## CaPtSi in Pnma, No. 62
r2SCAN meta-GGA results
volume: 18.6 Å³ per atom

## βII-lithium manganese silicate
r2SCAN+U results
volume: 10.5 Å³ per atom
measured: volume 10.52 Å³/atom (295 K, diffraction)

## MnFe2B4 in Immm, No. 71, nonmagnetic calculation
r2SCAN+rVV10 results
volume: 7.5 Å³ per atom

## aluminum selenide in Cc, No. 9
r2SCAN+rVV10 results
volume: 24.8 Å³ per atom
measured: volume 24.63 Å³/atom (diffraction)

## barium hexafluorosilicate in R-3, No. 148
r2SCAN meta-GGA results
volume: 13.0 Å³ per atom
measured: BaSiF6 (R-3m): volume 13.08 Å³/atom (diffraction)

## okayamalite (Ca2SiB2O7)
r2SCAN meta-GGA results
volume: 10.1 Å³ per atom
measured: volume 10.19 Å³/atom (diffraction)

## scandium borate in Cmcm, No. 63
r2SCAN meta-GGA results
volume: 9.5 Å³ per atom
measured: ScBO3 (R-3c): volume 9.93 Å³/atom (diffraction)

## Sc2SiSe in I41/amd
r2SCAN+rVV10 results
volume: 20.3 Å³ per atom

## LiCaI3 in P21/m, No. 11
r2SCAN+rVV10 results
volume: 37.3 Å³ per atom

## Zr3Zn11 in Immm
r2SCAN meta-GGA results
volume: 15.8 Å³ per atom

## Cs2Mg2Te3 in C2/m
r2SCAN+rVV10 results
volume: 40.0 Å³ per atom

## hexagonal Laves phase ScRu2
r2SCAN meta-GGA results
volume: 16.1 Å³ per atom

## Hf2MoSi2 in P4/mbm, No. 127
r2SCAN meta-GGA results
volume: 16.6 Å³ per atom

## SrAg8Ga4 in I4/mmm
r2SCAN meta-GGA results
volume: 19.1 Å³ per atom

## HfMoMn in Imma, No. 74
r2SCAN meta-GGA results
volume: 16.5 Å³ per atom

## Ba2ZnO3 in C2/c
r2SCAN meta-GGA results
volume: 17.4 Å³ per atom
measured: volume 17.36 Å³/atom (diffraction)

## BaZnGe in P63/mmc, no spin
r2SCAN meta-GGA results
volume: 27.6 Å³ per atom
measured: BaZnGe (P63/mmc): volume 27.68 Å³/atom (diffraction)

## AgZnInTe3 in Cm, No. 8
r2SCAN meta-GGA results
volume: 32.2 Å³ per atom

## Na4OCl2 in I4/mmm
r2SCAN meta-GGA results
volume: 19.6 Å³ per atom

## Sr2VO(PO4)2 in Cc, No. 9
r2SCAN+U results
volume: 12.1 Å³ per atom

## NaInO in C2/m
r2SCAN meta-GGA results
volume: 17.6 Å³ per atom

## Sr5P2O2 in P4/mmm, No. 123
r2SCAN+rVV10 results
volume: 24.7 Å³ per atom

## YAsO in P4/nmm, No. 129
r2SCAN+rVV10 results
volume: 15.9 Å³ per atom

## LiMgPdSn-type MnFeCoGe
r2SCAN meta-GGA results
volume: 11.4 Å³ per atom